When a (11-20)-oriented Bi2VMn surface in No. 164 (8.4 Å thick) is calculated with GGA-PBE, the mean distance to the nearest neighbour is 2.781 Å, the distance between the film's outermost nuclei is 6.753 Å and the shortest distance between two atoms is 2.736 Å.
We ran PBE+D3(BJ) on AlCl3 in C2/m and found that its mean distance from Al to its 6 nearest neighbours is 2.329 Å.
When a (10-10)-oriented wurtzite cadmium telluride surface in No. 186 (4.0 Å thick) is calculated with HSE06@PBE, the calculated band gap is 2.37 eV. Experiment gives CdTe (wurtzite, P63mc) a band gap of 1.53 eV (nanostructure, micro-photoluminescence).
When Hf3Zr2N5 in R-3m is calculated with rev-vdW-DF2 (remark: doubtful: it includes the strain energy of another functional's geometry), the energy of formation is -2.07 eV per atom.
When Ni2CoFe2 in No. 107 is calculated with MEAM (force field), the lowest optical phonon at the zone centre (negative if imaginary) is 97.95 cm⁻¹.
We ran GGA-PBE on a Ge atom occupying an In lattice site (Ge_In) in GaInZn3O6 in No. 160 (substituted fraction x = 1/4) (remark: doubtful) and found that its substitution energy is 1.05 eV.
When GeSi2N4 in Cc is calculated with HSE06@PBE, the calculated widest gap near the Fermi level is 4.823 eV and the calculated gap between filled and empty levels is 4.823 eV.
We ran r²SCAN on an O atom occupying a S lattice site (O_S) in PbTaS2 in No. 194 (25% O substitution) and found that its density of states within about 0.4 eV of the Fermi level is 0.301 states/eV per atom.
When HfGeN2O in No. 9 is calculated with GGA-PBE, the lattice constant a is 10.27 Å, the lattice constant b is 6.230 Å, the lattice constant c is 5.461 Å, the density is 5.610 g/cm³, the mean distance to the nearest neighbour is 1.841 Å and the β of the conventional cell is 90.34 °.
When the (11-20) surface of 15R-ZnS in R3m (7.7 Å film) is calculated with PET-MAD-S 1.6 (machine-learned potential), the surface energy is 0.52 J/m².
When a (11-20)-oriented PbGeCSi surface in No. 160 (3.8 Å thick) is calculated with GGA-PBEsol, the ionization potential is 4.84 eV.
When a Ti atom occupying a Zr lattice site (Ti_Zr) in zirconium tribromide in No. 193 (25% Ti substitution) is calculated with PBE+D3(BJ), the density of states within about 0.4 eV of the Fermi level is 0.324 states/eV per atom and the spin polarisation near the Fermi level is 42.91 %.
We ran GGA-PBE on the (11-20) surface of TaNbN2 in P-6m2 (7.4 Å film) and found that its work function is 4.01 eV.
When a (010)-oriented Al3P2As surface in No. 44 (5.9 Å thick) is calculated with GGA-PBEsol, the mean distance to the nearest neighbour is 2.360 Å, the distance between the film's outermost nuclei is 4.288 Å and the shortest distance between two atoms is 2.331 Å.
We ran GGA-PBE on Co6NbTi in No. 123 and found that its lattice constant a is 3.624 Å, its lattice constant c is 7.224 Å, its density is 8.650 g/cm³, its mean distance to the nearest neighbour is 2.543 Å and its mean distance from Nb to its 12 nearest neighbours is 2.575 Å.
When the (001) surface of Th2S3-type Ti2O3 in Pnma (16.4 Å film) is calculated with DFT-LDA (remark: doubtful), the work function is 3.85 eV. In experiments on Ti2O3 (R-3c), the work function is 3.9 eV (single crystal, (10-12) face, UHV cleaved).
We ran HSE06@PBE on a (100)-oriented LiCsBr2 surface in No. 129 (7.8 Å thick) and found that its calculated band gap is 5.18 eV.
When the (11-20) surface of hexagonal-diamond Ge in P63/mmc (6.0 Å film, hydrogen-capped) is calculated with HSE, the ionization potential is 5.40 eV.
When GeSi9C2 in No. 156 is calculated with GFN1-xTB (tight binding), the bulk modulus is 90 GPa.
We ran HSE06@PBE on a (010)-oriented TlRbTe surface in No. 62 (7.7 Å thick) and found that its calculated smallest direct gap is 1.597 eV.
We ran PBE+D3(BJ) on the neutral S vacancy (V_S) (site 1 of 2) in NbS2Cl2 in No. 12 (30-atom simulation cell) and found that its largest shift of a host atom is 1.086 Å.
We ran r2SCAN+D3(BJ) on Zn3CdCl8 in R-3m and found that its lattice constant a is 7.236 Å and its lattice constant c is 17.39 Å.
We ran PBE+D3(BJ) on PtSn2SSe5 in No. 8 and found that its lattice constant a is 6.514 Å, its lattice constant b is 11.31 Å, its lattice constant c is 5.808 Å and its β of the conventional cell is 91.39 °.
When a neutral Se vacancy (site 2 of 3) in WMoSe3Te in P3m1 (24-atom cell) is calculated with PBE+D3(BJ), the mean outward shift of the defect site's first shell of neighbours is -0.077 Å and the largest shift of a host atom is 0.095 Å.